Computed values

compound; space group; system; method; remark; result; expt.
ordered Zr0.25Ti0.75N; C2/m, no. 12; (010) facet, film thickness 7.7 Å; LDA; -; density of states within about 0.2 eV of the Fermi level 0.530 states/eV per atom; -
3R-molybdenum diselenide; R3m, no. 160; isolated sheet, 1-layer slab; LDA (VWN); -; calculated band gap 1.56 eV; MoSe2 (3-layer polytype, R3m): optical gap 1.4 eV (nanostructure, 2 layers, 4 K, photoluminescence)
rock-salt magnesium oxide; -; (110) facet, film thickness 14.9 Å; r2SCAN; -; ionization energy 4.83 eV; MgO (Fm-3m): ionisation energy 6.7 eV (MIES)
ordered AlSe0.5S0.5; P-6m2, no. 187; arsenic-on-sulfur substitution (As_{S}), substitution level 1/18; PBE+D3(BJ); -; "net spin moment of the cell 1 μB; largest spin moment on one atom 0.139 μB"; -
PtBi2 (platinum dibismuthide); I4/mmm, no. 139; (100) facet, film thickness 5.1 Å; PBE; -; work function 3.77 eV; -
Zr2MgO5; Cmcm, no. 63; (001) facet, film thickness 15.6 Å; PBEsol; -; ionization energy 5.40 eV; -
thortveitite-type magnesium pyroarsenate; -; (110) facet, film thickness 15.5 Å; r2SCAN; -; ionization energy 7.99 eV; -
SnSi2GeO8; P1; neutral O vacancy (site 6 of 8), 24-atom cell; r2SCAN; -; "mean outward shift of the defect site's first shell of neighbours -0.297 Å; largest shift of a host atom 0.554 Å"; -
Ni2CaSi2; I4/mmm, no. 139; -; PBE; -; "lattice constant a 4.002 Å; lattice constant c 9.661 Å"; a = 3.987, c = 9.672 Å (diffraction)
Ta2O5 (tantala); Cmmm, no. 65; nitrogen-on-oxygen substitution (N_{O}) (site 3 of 3), doped with 20% nitrogen; LDA; -; "lattice constant a 3.778 Å; lattice constant b 13.15 Å; lattice constant c 3.855 Å; mean distance from the doped site to its 2 nearest neighbours 1.908 Å; change in volume per atom 1.951 %"; -
Ni2PtFe3; C2/m, no. 12; -; PBEsol; -; volume 11.7 Å³/atom; -
BaSe2; C2/c; (010) surface, 4.8 Å film; LDA; -; electron affinity 4.19 eV; -
CrWO6; Pm, no. 6; -; r2SCAN+rVV10; doubtful; volume 11.8 Å³/atom; -
hexagonal Laves phase zirconium dialuminide; -; -; EAM (force field); -; volume 18.6 Å³/atom; -
CsRbI2; R-3m; (11-20) surface, 8.1 Å film; HSE06@PBE; -; calculated band gap 4.09 eV; -
CuPt-type GaAs0.5Sb0.5; -; -; r2SCAN; -; "lattice constant a 4.179 Å; lattice constant c 20.50 Å"; -